DFT results

compound, symmetry, case, theory, remark, result, lab value
ordered Na₀.₅Li₀.₅Ta₀.₅Nb₀.₅O₃, Cm, -, HSE06, doubtful: it includes the strain energy of another functional's geometry, energy of mixing from Li2TaNbO6 and Na2TaNbO6 in the Amm2 structure 2.051 meV/atom, -
rock-salt RbH, Fm-3m, -, HSE06@PBE, -, calculated widest gap near the Fermi level 3.860 eV; calculated gap between filled and empty levels 3.860 eV, "band gap 4.91 eV (powder, optical transmission)"
rhombohedral MoS₂, -, -, PBE0@PBE, -, calculated smallest direct gap 2.939 eV, -
Pt, Fm3̄m, -, r2SCAN, -, "Drude plasma energy (mean over directions) 8.635 eV; resistivity times mean free path, ρλ (mean over directions) 3.671 10⁻¹⁶ Ω m²", plasma energy 5.1 eV
MoIrO₅, Amm2, "neutral oxygen vacancy (VO) (next to 1 Ir and 1 Mo), biaxially strained by +1.2% in the (001) plane (ordered-cell indices), supercell of 28 atoms, chemical potentials of the pure elements", PBE, doubtful: it includes the strain energy of another functional's geometry, formation energy 3.19 eV, -
monoclinic WZnO₄, -, "(001) face, 10.0 Å slab", PBE, -, calculated band gap 3.33 eV, -
InB2N3, P3m1, "Zn substituting for In (site 2 of 2), 1 in 8", LDA, doubtful: it includes the strain energy of another functional's geometry, substitution energy -2.22 eV, -
diamond cubic Si, -, -, PBEsol, -, volume 20.1 Å³ per atom, "volume 20.02 Å³/atom (300 K, diffraction)"
HfTi₂CN₂, I4/mmm, "(110) face, 4.4 Å slab", PBEsol, -, work function 2.79 eV, -
K2PbPCl, Cmmm, "(100) surface, 6.5 Å film", SevenNet-l3i5 (machine-learned potential), -, surface energy 0.06 J/m², -
ordered W₀.₅Mo₀.₅O₂, Cm, "isolated sheet, layer count 2", CHGNet 0.3.0+D3(BJ) (machine-learned potential), -, cleavage energy 0.53 J/m², -
ZrHf₂S₆, C2/m, "isolated sheet, layer count 2", HSE06@PBE, -, electron affinity 4.87 eV, -